r²SCAN+U and HSE06 predicts that ilmenite-type MnNaCl<sub>3</sub> has an electronic contribution to the dielectric constant of 2.79, an ε<sub>0</sub> − ε<sub>∞</sub> of 3.93, an optical refractive index of 1.67, a n<sub>max</sub> − n<sub>min</sub> of 0.038, a reflectivity below the band gap of 0.063 and an α<sub>e</sub> of 10.5 Å³ per formula unit. HSE06 gives SrP (P-62m) an electronic contribution to the dielectric constant of 6.40, an optical refractive index of 2.53, a n<sub>max</sub> − n<sub>min</sub> of 0.447, a reflectivity below the band gap of 0.188 and an α<sub>e</sub> of 8.63 Å³ per formula unit. HSE06 predicts that Zn<sub>3</sub>HgSe<sub>4</sub> (Pmn2<sub>1</sub>) has an electronic contribution to the dielectric constant of 6.63, an optical refractive index of 2.58, a n<sub>max</sub> − n<sub>min</sub> of 0.039, a reflectivity below the band gap of 0.194 and an α<sub>e</sub> of 29.8 Å³ per formula unit. HSE06 gives Ba3WO6 (P-1) an electronic contribution to the dielectric constant of 3.85, an optical refractive index of 1.96, a n<sub>max</sub> − n<sub>min</sub> of 0.060, a reflectivity below the band gap of 0.105 and an α<sub>e</sub> of 20.2 Å³ per formula unit. r²SCAN and r²SCAN+rVV10 predicts that Ba<sub>5</sub>Se<sub>4</sub>S (Immm) has an electronic contribution to the dielectric constant of 4.72, an ε<sub>0</sub> − ε<sub>∞</sub> of 7.48, an optical refractive index of 2.17, a n<sub>max</sub> − n<sub>min</sub> of 0.001, a reflectivity below the band gap of 0.137 and an α<sub>e</sub> of 46.8 Å³ per formula unit. HSE06 predicts that Mg<sub>3</sub>CaO<sub>4</sub> (Cmmm) has an electronic contribution to the dielectric constant of 3.16, an optical refractive index of 1.78, a n<sub>max</sub> − n<sub>min</sub> of 0.001, a reflectivity below the band gap of 0.079 and an α<sub>e</sub> of 8.37 Å³ per formula unit. r2SCAN predicts that BaP<sub>10</sub> (Cmc2<sub>1</sub>) has an electronic contribution to the dielectric constant of 8.72, an ε<sub>0</sub> − ε<sub>∞</sub> of 3.90, an optical refractive index of 2.95, a n<sub>max</sub> − n<sub>min</sub> of 0.475, a reflectivity below the band gap of 0.244 and an α<sub>e</sub> of 43.4 Å³ per formula unit. r²SCAN and r²SCAN+rVV10 gives Bi<sub>2</sub>Ge<sub>3</sub>Te<sub>6</sub> (R-3m) (remark: has imaginary modes) an electronic contribution to the dielectric constant of 39.1, an optical refractive index of 6.26, a n<sub>max</sub> − n<sub>min</sub> of 1.228, a reflectivity below the band gap of 0.525, an α<sub>e</sub> of 73.4 Å³ per formula unit and a highest polar longitudinal optical phonon frequency of 160 cm^-1. r2SCAN predicts that Ag<sub>2</sub>KAsO<sub>4</sub> (I-42m) (remark: has imaginary modes) has an electronic contribution to the dielectric constant of 3.76, an optical refractive index of 1.94, a n<sub>max</sub> − n<sub>min</sub> of 0.062, a reflectivity below the band gap of 0.102, an α<sub>e</sub> of 14.0 Å³ per formula unit and a highest polar longitudinal optical phonon frequency of 811 cm^-1. r2SCAN predicts that BiNb<sub>3</sub>P<sub>6</sub>O<sub>24</sub> (R3) has an electronic contribution to the dielectric constant of 3.41, an ε<sub>0</sub> − ε<sub>∞</sub> of 8.46, an optical refractive index of 1.85, a n<sub>max</sub> − n<sub>min</sub> of 0.036, a reflectivity below the band gap of 0.088 and an α<sub>e</sub> of 52.9 Å³ per formula unit. r²SCAN and HSE06 predicts that VEuO<sub>4</sub> (I4<sub>1</sub>/a) has an electronic contribution to the dielectric constant of 4.50, an ε<sub>0</sub> − ε<sub>∞</sub> of 13.9, an optical refractive index of 2.12, a n<sub>max</sub> − n<sub>min</sub> of 0.070, a reflectivity below the band gap of 0.129 and an α<sub>e</sub> of 9.50 Å³ per formula unit. HSE06 gives harmunite (Fe<sub>2</sub>CaO<sub>4</sub>) an electronic contribution to the dielectric constant of 5.09, an optical refractive index of 2.26, a n<sub>max</sub> − n<sub>min</sub> of 0.081, a reflectivity below the band gap of 0.149 and an α<sub>e</sub> of 10.3 Å³ per formula unit. r2SCAN predicts that VPbKO<sub>4</sub> (Pnma) (remark: has imaginary modes) has an electronic contribution to the dielectric constant of 4.08, an optical refractive index of 2.02, a n<sub>max</sub> − n<sub>min</sub> of 0.091, a reflectivity below the band gap of 0.114, an α<sub>e</sub> of 13.6 Å³ per formula unit and a highest polar longitudinal optical phonon frequency of 918 cm^-1. r²SCAN+U and HSE06 gives Zr<sub>2</sub>MnNaF<sub>11</sub> (C2/m) (remark: has imaginary modes) an electronic contribution to the dielectric constant of 2.11, an optical refractive index of 1.45, a n<sub>max</sub> − n<sub>min</sub> of 0.014, a reflectivity below the band gap of 0.034, an α<sub>e</sub> of 14.3 Å³ per formula unit and a highest polar longitudinal optical phonon frequency of 671 cm^-1. r²SCAN+U and HSE06 predicts that MoVSr<sub>4</sub>O<sub>8</sub> (C2/m) has an electronic contribution to the dielectric constant of 5.22, an ε<sub>0</sub> − ε<sub>∞</sub> of 14.8, an optical refractive index of 2.28, a n<sub>max</sub> − n<sub>min</sub> of 0.473, a reflectivity below the band gap of 0.153 and an α<sub>e</sub> of 26.9 Å³ per formula unit. HSE06 predicts that rock-salt PrN has an electronic contribution to the dielectric constant of 11.8, an optical refractive index of 3.43, a n<sub>max</sub> − n<sub>min</sub> of 0.000, a reflectivity below the band gap of 0.301 and an α<sub>e</sub> of 6.63 Å³ per formula unit. HSE06 predicts that Ni<sub>2</sub>MgF<sub>6</sub> (P-31m) has an electronic contribution to the dielectric constant of 2.26, an optical refractive index of 1.50, a n<sub>max</sub> − n<sub>min</sub> of 0.047, a reflectivity below the band gap of 0.041 and an α<sub>e</sub> of 6.91 Å³ per formula unit. r²SCAN and r²SCAN+rVV10 gives In<sub>4</sub>S<sub>3</sub> (Pnnm) an electronic contribution to the dielectric constant of 10.5, an ε<sub>0</sub> − ε<sub>∞</sub> of 14.4, an optical refractive index of 3.24, a n<sub>max</sub> − n<sub>min</sub> of 0.520, a reflectivity below the band gap of 0.279 and an α<sub>e</sub> of 32.1 Å³ per formula unit. HSE06 predicts that Y2Ag3ScS6 (C2/m) has an electronic contribution to the dielectric constant of 6.11, an optical refractive index of 2.47, a n<sub>max</sub> − n<sub>min</sub> of 0.172, a reflectivity below the band gap of 0.180 and an α<sub>e</sub> of 39.8 Å³ per formula unit. r2SCAN predicts that HgZnS2 (Pna21) has an electronic contribution to the dielectric constant of 6.82, an ε<sub>0</sub> − ε<sub>∞</sub> of 6.44, an optical refractive index of 2.61, a n<sub>max</sub> − n<sub>min</sub> of 0.059, a reflectivity below the band gap of 0.199 and an α<sub>e</sub> of 14.2 Å³ per formula unit. r2SCAN predicts that TlPd2Se3 (P-3m1) has an electronic contribution to the dielectric constant of 22.2, an ε<sub>0</sub> − ε<sub>∞</sub> of 5.40, an optical refractive index of 4.71, a n<sub>max</sub> − n<sub>min</sub> of 0.178, a reflectivity below the band gap of 0.422 and an α<sub>e</sub> of 29.7 Å³ per formula unit. r2SCAN predicts that augelite (Al<sub>2</sub>PO<sub>7</sub>H<sub>3</sub>) has an electronic contribution to the dielectric constant of 2.47, an ε<sub>0</sub> − ε<sub>∞</sub> of 3.11, an optical refractive index of 1.57, a n<sub>max</sub> − n<sub>min</sub> of 0.023, a reflectivity below the band gap of 0.049 and an α<sub>e</sub> of 9.72 Å³ per formula unit. Experimentally, it has a refractive index of 1.576 (augelite, at 589 nm, biaxial) and a size of the birefringence of 0.014 (augelite, single crystal, at 589 nm). r2SCAN gives CaCu2SiSe4 (I-42m) an electronic contribution to the dielectric constant of 6.99, an ε<sub>0</sub> − ε<sub>∞</sub> of 3.31, an optical refractive index of 2.64, a n<sub>max</sub> − n<sub>min</sub> of 0.061, a reflectivity below the band gap of 0.204 and an α<sub>e</sub> of 29.4 Å³ per formula unit. HSE06 gives Fe<sub>4</sub>SrBaO<sub>8</sub> (P-31m) an electronic contribution to the dielectric constant of 3.83, an optical refractive index of 1.96, a n<sub>max</sub> − n<sub>min</sub> of 0.111, a reflectivity below the band gap of 0.105 and an α<sub>e</sub> of 24.2 Å³ per formula unit. r2SCAN predicts that GeS (P212121) has an electronic contribution to the dielectric constant of 9.06, an ε<sub>0</sub> − ε<sub>∞</sub> of 8.13, an optical refractive index of 3.01, a n<sub>max</sub> − n<sub>min</sub> of 0.053, a reflectivity below the band gap of 0.251 and an α<sub>e</sub> of 8.06 Å³ per formula unit. Experimentally, GeS (Pnma) has an electronic permittivity of 14.8 (along c) and a refractive index of 3.267 (at 589 nm). r²SCAN and r²SCAN+rVV10 predicts that aurivilliusite (Hg<sub>2</sub>OI) has an electronic contribution to the dielectric constant of 7.08, an ε<sub>0</sub> − ε<sub>∞</sub> of 9.03, an optical refractive index of 2.66, a n<sub>max</sub> − n<sub>min</sub> of 0.549, a reflectivity below the band gap of 0.206 and an α<sub>e</sub> of 16.1 Å³ per formula unit. r2SCAN gives CuLa<sub>4</sub>LiO<sub>8</sub> (Cmmm) an electronic contribution to the dielectric constant of 5.17, an ε<sub>0</sub> − ε<sub>∞</sub> of 35.4, an optical refractive index of 2.27, a n<sub>max</sub> − n<sub>min</sub> of 0.068, a reflectivity below the band gap of 0.151 and an α<sub>e</sub> of 25.4 Å³ per formula unit. HSE06 gives AgLaGeTe<sub>3</sub> (P2<sub>1</sub>/m) an electronic contribution to the dielectric constant of 12.5, an optical refractive index of 3.54, a n<sub>max</sub> − n<sub>min</sub> of 0.271, a reflectivity below the band gap of 0.313 and an α<sub>e</sub> of 33.3 Å³ per formula unit. r2SCAN predicts that Au<sub>2</sub>S (Pn-3m) has an electronic contribution to the dielectric constant of 6.76, an ε<sub>0</sub> − ε<sub>∞</sub> of 0.13, an optical refractive index of 2.60, a n<sub>max</sub> − n<sub>min</sub> of 0.000, a reflectivity below the band gap of 0.198 and an α<sub>e</sub> of 11.6 Å³ per formula unit. HSE06 predicts that BaCo<sub>3</sub>V<sub>2</sub>O<sub>10</sub>H<sub>2</sub> (R-3m) has an electronic contribution to the dielectric constant of 3.82, an optical refractive index of 1.96, a n<sub>max</sub> − n<sub>min</sub> of 0.001, a reflectivity below the band gap of 0.105 and an α<sub>e</sub> of 24.6 Å³ per formula unit. HSE06 gives ludwigite-type Ni<sub>2</sub>CrO<sub>5</sub>B an electronic contribution to the dielectric constant of 4.18, an optical refractive index of 2.04, a n<sub>max</sub> − n<sub>min</sub> of 0.058, a reflectivity below the band gap of 0.118 and an α<sub>e</sub> of 10.3 Å³ per formula unit. r2SCAN gives Ge2TeS (P21/m) an electronic contribution to the dielectric constant of 23.5, an optical refractive index of 4.85, a n<sub>max</sub> − n<sub>min</sub> of 1.950, a reflectivity below the band gap of 0.433, an α<sub>e</sub> of 21.3 Å³ per formula unit and a highest polar longitudinal optical phonon frequency of 301 cm^-1.